First-principles data

BaCaAl4Se4Te4 (space group C222) by r²SCAN → median optical excitation energy 5.516 eV
NbPtSe2Te2 (space group No. 164) by RPA@r²SCAN → E_form -0.45 eV per atom
Cs2UO4 (cesium uranate) (space group No. 65), +1% [100] uniaxial strain by GGA-PBEsol → theoretical lowest direct band-gap energy E_dir 2.077 eV
Sr2CdO2I2 (space group No. 12) by HSE → theoretical lowest direct band-gap energy E_dir 4.405 eV
Cd3Zn3Se5Te (space group No. 156) by GGA-PBEsol → theoretical lowest direct band-gap energy E_dir 0.410 eV
CS14 (space group No. 166), at 1.5 GPa by LDA → minimum optical phonon frequency ω_min at the Γ point (imaginary modes negative) 50.56 cm-1
Sr2CuFeO3Se (space group No. 129) by optPBE-vdW → N(E) within ~0.4 eV of EF 0.409 states/eV per atom, DOS spin polarization near EF -63.30 %, largest on-site spin moment 3.391 μ_B; vs experimental value: ordered moment 4.07 μB (for Fe, 1.5 K, neutron powder diffraction)
CrMoN2 (space group P4/mmm), at 9 GPa by LDA → N(E) within ~0.2 eV of EF 0.737 states/eV per atom, average Fermi velocity 3.897 10⁵ m/s, DOS spin polarization near EF 11.87 %, largest on-site spin moment 1.791 μ_B
B2 magnesium oxide, at 12 GPa by TPSS → effective mass of electrons 0.30 m_e
NiO (nickel oxide) (space group No. 225), -0.8% biaxial strain parallel to (001) by LDA (remark: not the ground state; doubtful) → volume 8.2 Å^3/atom; vs experimental value: unstrained NiO (Fm-3m): volume 9.11 Å³/atom (diffraction)
CsHgBr3 (space group No. 221) by optB86b-vdW → N(E) within ~0.2 eV of EF 0.186 states/eV per atom
ordered Hg0.2Zn0.8S0.4Te0.6 (space group No. 8), -1.5% biaxial strain parallel to (001) by HSE → theoretical lowest direct band-gap energy E_dir 1.476 eV, E(ε) − E(0) 3.460 meV atom⁻¹, ⟨σ∥⟩ (tension positive) -1.304 GPa
NbO2 (niobium dioxide) (space group No. 42) by HSE06+D3(BJ) → volume 12.0 Å^3/atom; vs experimental value: NbO2 (I41/a): volume 11.71 Å³/atom (diffraction)
ordered K0.5Rb0.5CdSbCl6 (space group No. 5) by r²SCAN (remark: doubtful) → effective mass of electrons 1.21 m_e
AsAl2CNO (space group No. 166) by GGA-PBEsol → volume 11.4 Å^3/atom
ZrV3 (space group P4/nmm) by GGA-PBEsol (remark: without LO-TO splitting) → highest-frequency Γ mode without LO–TO splitting 279 cm-1
Ba3SrMg4 (space group P4/mmm) by PET-MAD-S 1.6 (machine-learned potential) → E_form -0.07 eV per atom
TlAgMnSnI6 (space group R3) by MACE-MPA-0 (machine-learned potential) → E_form -0.57 eV per atom
Hg2NI (space group No. 194), in the Hg2NBr lattice by DSH+SOC → theoretical lowest direct band-gap energy E_dir 2.322 eV
ordered CaZn2Al0.5Ga1.5 (space group No. 21) by GGA-PBEsol → θD^el 337.2 K
Pb2SnHg2Te5 (space group R3m) by SevenNet-l3i5 (machine-learned potential) → minimum optical phonon frequency ω_min at the Γ point (imaginary modes negative) -42.67 cm-1
Al6Se5S (space group No. 156), -1.5% biaxial strain parallel to (0001) by HSE06+D3 → theoretical electronic band gap 2.18 eV
ordered K0.25Li0.75HSe (space group No. 3) by r²SCAN → theoretical electronic band gap 3.12 eV
HfNbS3Te (space group No. 156), ε = +1.5% along [1-100], all other strain components zero by rev-vdW-DF2 → N(E) within ~0.2 eV of EF 0.575 states/eV per atom, E(ε) − E(0) 1.171 meV atom⁻¹, uniaxial stress (+ tensile, − compressive) 1.540 GPa